Computed values

Formula  Space group  System  Theory  Cell volume per atom [Å3/atom]  experiment
DyCu2Si2  I4/mmm  -  PET-OMat-S (machine-learned potential)  15.7  -
K3Tl2AuO2Te  P-4m2  -  PBEsol  28.4  -
LaInCdTeSe2  Pm  -  PBEsol  31.6  -
KAgHgS2  C2/m  +3% biaxial strain in the (010) plane  HSE06  29.4  -
dicopper telluride  Cmcm  -  r2SCAN+rVV10+SOC  19.5  -
TiWO5  Amm2  -  SevenNet-l3i5 (machine-learned potential)  13.4  -
Se2S  P21  at 4 GPa  r2SCAN+D3(BJ)  22.6  -
Mn5B2  C2/c  uniaxial strain ∥ [010]: +3%  r2SCAN  11.4  -
BaPbAg2Te2F2  P4mm  -  PET-MAD-S 1.6 (machine-learned potential)  23.9  -
Cs3Au2I  C2/m  Immm order  HSE06  54.9  -
TaWMoS6  Cm  +2% biaxial strain in the (001) plane  r2SCAN+D3(BJ)  18.9  -
Ca2PdIrIn  Pmmn  100% unlike-species pairs, Pmmn ordering  PET-OMat-S (machine-learned potential)  22.9  -
TiPo  P63/mmc  -  HSE06  23.1  volume 22.66 Å³/atom (diffraction)
chalcopyrite CuAlS2  I-42d  -1% biaxial strain in the (001) plane  PET-MAD-S 1.6 (machine-learned potential)  18.2  unstrained CuAlS2 (I-42d): volume 18.38 Å³/atom (diffraction)
dimercury difluoride  Fm-3m  -  r2SCAN+D3(BJ)  17.4  HgF (I4/mmm): volume 18.25 Å³/atom (diffraction)
ordered Hg0.6Zn0.4S  R3m  +2% (11-20) biaxial strain  MACE-MPA-0+D3(BJ) (machine-learned potential)  23.7  -
La2Zn3Ag5  C2  -  PBEsol  20.7  -
C4H16Cl6N2Pt  Immm  at 8 GPa  PET-MAD-S 1.6+D3(BJ) (machine-learned potential)  9.6  -
SiTe  Cmc21  +0.75% uniaxial strain along [001]  rev-vdW-DF2  28.7  -
In3AlNAs3  P3m1  -  WC  23.8  -
MoRuIrO6  P-3m1  P-3m1 order with 0% unlike pairs  r2SCAN  9.7  -
GeIBr2  C2/m  -  HSE06+D3  42.1  -
V3FeCo4  I4/mmm  at 2.5 GPa  MACE-MPA-0 (machine-learned potential)  11.3  -
TiVGe2  Pmm2  +3% (100) biaxial strain  r2SCAN  15.6  -
MgTa2S4  Imm2  at 12 GPa  r2SCAN  16.6  -
Mn3Co4Ga  P4/mmm  -  PBEsol  11.1  -
LaCu2O4  I41/a  -  MACE-MPA-0 (machine-learned potential)  12.3  -
Ga3Al2AsNP3  C2221  -  r2SCAN  18.4  -
In2Ge2O7  Fd-3m  +1.2% uniaxial strain along [110]  r2SCAN  10.6  unstrained In2Ge2O7 (C2/m): volume 12.73 Å³/atom (300 K, diffraction)
Cr2NbWN4  P3m1  +1.6% (0001) biaxial strain  PBEsol  11.2  -
Sc5Ag4Al  P4/mmm  -  MACE-MPA-0 (machine-learned potential)  20.2  -
ordered RbO4I0.5Br0.5  I-4m2  -  PBEsol  19.3  -